compound; space group; system; experimental value; functional; remark; result
α-OsP4; P21/c; -; density 6.78 g/cm³ (r (CdP4 type), 298 K, X-ray density); DFT (PBEsol); -; "volumetric mass density 6.813 g/cm3; avg. NN distance rNN 2.214 angstrom; length of lattice vector a 4.681 angstrom; b-axis lattice constant 4.672 angstrom; length of lattice vector c 7.101 angstrom; lattice angle β of the conventional cell 99.54 degrees"
KSbO₂; #15; -; -; r2SCAN+D3(BJ)-ATM; -; "orientationally averaged electronic relative permittivity εr,∞ 3.541; static refractive index n(0) averaged over directions 1.882"
ordered CsIn₀.₅Ga₀.₅H₂; #38; -; -; DFT (PBEsol); -; enthalpy of formation -0.2 eV atom⁻¹
praseodymium indium selenide PrInSe₂; #38; -; -; DFT (r2SCAN); -; cell volume per atom 26 Å³ per atom
D022 NbAl₃; -; uniaxial strain ∥ [100]: -1%; -; DFT (r2SCAN); -; cell volume per atom 16 Å³ per atom
RhPd3Zn4; P4/mmm; -; -; DFT (PBEsol); without LO-TO splitting; highest Γ-point phonon frequency 241 cm^-1
tungsten platinum germanide WPtGe; #129; -; -; SCAN+rVV10; doubtful: it includes the strain energy of another functional's geometry; enthalpy of formation -0.1 eV atom⁻¹
intermetallic MgInAl; #74; -; -; AM05; -; cell volume per atom 22 Å³ per atom
TaVPt2Al2; P-4m2; -; -; DFT (r2SCAN); -; "length of lattice vector a 4.209 angstrom; length of lattice vector c 5.944 angstrom; volumetric mass density 10.66 g/cm3; avg. NN distance rNN 2.570 angstrom"
zinc indium zirconium nitride ZnIn₂ZrN₄; #82; with the lattice vectors of ZnSc₂ZrN₄; -; DFT (r2SCAN); -; lowest ω_opt(Γ) (< 0 if imaginary) 129.7 cm^-1
Y₄Te₃S₄; #12; [100]–[010] shear strain: +3.6%; -; DFT (PBEsol); without LO-TO splitting; highest Γ-point phonon frequency 322 cm^-1
rhombohedral BaTiO₃; #160; under 10 GPa; BaTiO3 (R3m) at ambient pressure: volume 12.83 Å³/atom (diffraction); AM05; -; cell volume per atom 12 Å³ per atom